DFT results

lead cadmium telluride (Pb6CdTe7) (space group #139)
functional: LC-ωPBE
volume: 33.0 Å³/atom

indium gallium aluminum phosphide (InGaAl2P4) (space group #82)
functional: PET-OMAD-S (machine-learned potential)
volume: 21.5 Å³/atom

La-Sc-Sn compound La2ScSn2 (space group #71)
functional: DFT-LDA
volume: 28.8 Å³/atom

calcium zinc oxide (CaZnO2) (space group #166)
functional: vdW-DF3-opt1
volume: 15.7 Å³/atom

Sc-Pd-Ga compound ScPd2Ga (space group #194)
functional: r²SCAN
volume: 17.0 Å³/atom
measured: ScPd2Ga (Fm-3m): volume = 15.97 Å³/atom (diffraction)

α-AlAgO2, biaxial ε_∥ = -1.6%, (0001) plane
functional: PET-MAD-S 1.6+D3(BJ) (machine-learned potential)
volume: 10.6 Å³/atom
measured: unstrained AlAgO2 (P63/mmc): volume = 11.09 Å³/atom (diffraction)

potassium bromide (KBr2) (space group #12), biaxial ε_∥ = +3%, (100) plane
functional: GGA-PBEsol
volume: 41.1 Å³/atom

HgAg2GeS4 (space group #82)
functional: optB88-vdW
volume: 23.8 Å³/atom